Computed values

With r2SCAN+rVV10, we obtain for the (010) face of ZrHfInLiS₆ (No. 15) a surface energy of 0.62 J/m2.
With r2SCAN, we obtain for AlOsReSi₂ (No. 107) a calculated least direct gap of 0.41 eV.
Calculations on HfNiCu2 (Pmmn) with r2SCAN yield a phonon-limited resistivity at 300 K of 23.7 μΩ cm.
Calculations on GaSnSbO6 (P42nm) with r2SCAN yield a bulk modulus of 213 GPa.
Calculations on Na2TbAu2Te4 (C2/m) with r2SCAN yield a density of 6.88 g/cm³, an energy above competing phases of 66 meV/atom and a states at Fermi level of 0.21 per eV per atom.
Calculations on the (101̄) face of Mg₂Na₃SbO₆ (No. 12) with r2SCAN yield a surface energy of 0.96 J/m2.
With r2SCAN, we obtain for AuCuGdGe₂₄Si₃₂P₅ (No. 1) a calculated band gap of 0.18 eV.
With HSE06, we obtain for Mg₂Bi₃Br₄ (No. 143) a calculated least direct gap of 0.66 eV.
Calculations on TiAlLaCaO₆ (No. 146) with r2SCAN yield a density of 5.24 g/cm³, an energy above competing phases of 8 meV/atom and a cohesive energy of 6.66 eV/atom.
With r2SCAN, we obtain for the (110) face of ZnRuNi₆ (No. 225) a work function of 4.49 eV.
With r2SCAN, we obtain for a V_Se[0] center in AlSr₂LiSb₂Se (No. 10) (Se-rich conditions) a defect formation energy of 5.11 eV.
Calculations on the (100) face of Nb₉Ru₇O₃₂ (No. 42) with r2SCAN yield a surface energy of 1.20 J/m2.
With RPA on RPBE's orbitals, for r2SCAN's lowest face, we obtain for SrTiN2 (P4/nmm) a surface energy by the RPA of 0.82 J/m².
With G0W0@r2SCAN, we obtain for CdGa2Se4 (R3) (start: r²SCAN) a least direct gap by G0W0 from r2SCAN of 2.81 eV and an excess of the least direct gap over the band gap by G0W0 from r2SCAN of 0.00 eV. As measured, CdGa2Se4 (I-4) has a smallest direct gap of 2.5 eV (direct, photoconductivity).
Calculations on zinc silicon phosphide (No. 33) with r2SCAN yield a bulk modulus of 93 GPa. As measured, ZnSiP2 (I-42d) has a bulk modulus of 97.5 GPa (powder).
With evGW0 from r2SCAN, we obtain for LaHfTaO6 (Pna21) a least direct gap by evGW0 of 6.76 eV.
With HSE06+D3, we obtain for Al₂Zn₂CuCsTe₆ (No. 20) an energy of formation of -0.59 eV/atom.
With r2SCAN, we obtain for Co₂GeAs₃ (No. 6) (remark: the magnetic order is undecided) a largest atomic moment of 0.65 μB, a magnetisation of 0.00 T, a size of the spin polarisation at Fermi level of 0.00 % and a lead of parallel spins over the best other order of -2 meV per magnetic atom.
Calculations on the (001) face of ZnV (No. 67) with r2SCAN yield a work function of 4.75 eV.
Calculations on Sn₂LiF₉ (No. 165) with r2SCAN yield an energy of formation of -2.77 eV/atom.
Calculations on Mo₃Ge₂Si₄ (No. 139) with r2SCAN yield a calculated band gap of 0.00 eV.
Calculations on the (001) face of K₇AsS₂ (No. 74) with r2SCAN+rVV10 (remark: about 0.8 eV less on a face of like energy; the crystal distorts in a learned potential) yield a semilocal electron affinity of 1.94 eV and a semilocal ionisation energy of 2.56 eV.
With r2SCAN, we obtain for the (112̄2) face of Cu₅RhSr₆As₆ (No. 189) (remark: on the RhCu2As3 side of (11−22), next to Rh and Sr) an energy of CH4's fragments side by side in r2SCAN of -0.55 eV.
With r2SCAN+rVV10, we obtain for Mo₇Ta₈S (No. 99) a net moment of 0.00 μB/atom.